When Cd1 Te1 (+1% (111) biaxial strain) is calculated with bond-order (force field), the volume is 34.5 Å³/atom. As measured, unstrained Cd1 Te1 (F-43m) has a volume of 34.01 Å³/atom (diffraction).
We ran MACE-MPA-0 (machine-learned potential) on Cr1 N2 Nb1 (R-3m, No. 166) and found that its volume is 9.7 Å³/atom.
We ran MACE-MPA-0 (machine-learned potential) on B4 C4 La1 Y1 (P4/m, No. 83) and found that its volume is 10.8 Å³/atom.
We ran PBE+D3 on Hg3 S1 Te2 (P3m1, No. 156) (uniaxial strain ε = -0.75% along [0001]) and found that its volume is 32.3 Å³/atom.
When CuAgCl2 (P-4m2) is calculated with GFN1-xTB (tight binding) (remark: doubtful: it relaxed to a cell whose proportions differ from the given one's by over 8%), the volume is 23.8 Å³/atom.
When As2 Pb1 Si1 (R3m, No. 160) (+1.5% (0001) biaxial strain) is calculated with PBE+D3(BJ), the volume is 29.0 Å³/atom.
We ran PET-OMat-S (machine-learned potential) on B1 Re3 (Cmcm, No. 63) and found that its volume is 12.6 Å³/atom. When it is measured, the volume is 12.21 Å³/atom (diffraction).
We ran MEAM (force field) on Co3 Fe1 (C2/m, No. 12) (-2.4% (001) biaxial strain) and found that its volume is 11.1 Å³/atom.